{"compound": "orthorhombic ScNiSi₂", "space_group": "Cmcm", "method": "r²SCAN", "mean atomic volume [Å^3/atom]": 14.7}
{"compound": "ScAuSi", "space_group": "P-6m2", "method": "r²SCAN", "mean atomic volume [Å^3/atom]": 17.7, "experiment": "volume 17.42 Å³/atom (diffraction)"}
{"compound": "tetragonal CsRbF₂", "space_group": "P4/mmm", "method": "BEEF-vdW", "mean atomic volume [Å^3/atom]": 27.5}
{"compound": "tetragonal Hg1201 (Ba₂CuHgO₄)", "space_group": "P4/mmm", "method": "r²SCAN", "mean atomic volume [Å^3/atom]": 18.2}
{"compound": "cubic MgRhIn₂", "space_group": "Fm3̄m", "method": "BEEF-vdW", "mean atomic volume [Å^3/atom]": 19.3}
{"compound": "hcp rhodium metal", "space_group": "P6₃/mmc", "method": "PBE", "mean atomic volume [Å^3/atom]": 14.1, "experiment": "Rh (Fm-3m): volume 13.75 Å³/atom (diffraction)"}
{"compound": "trigonal Y₄Ni₄I", "space_group": "P3̄m1", "method": "r2SCAN+rVV10", "mean atomic volume [Å^3/atom]": 22.8}
{"compound": "ErOsSi", "space_group": "P-62m", "method": "r²SCAN", "mean atomic volume [Å^3/atom]": 17.0}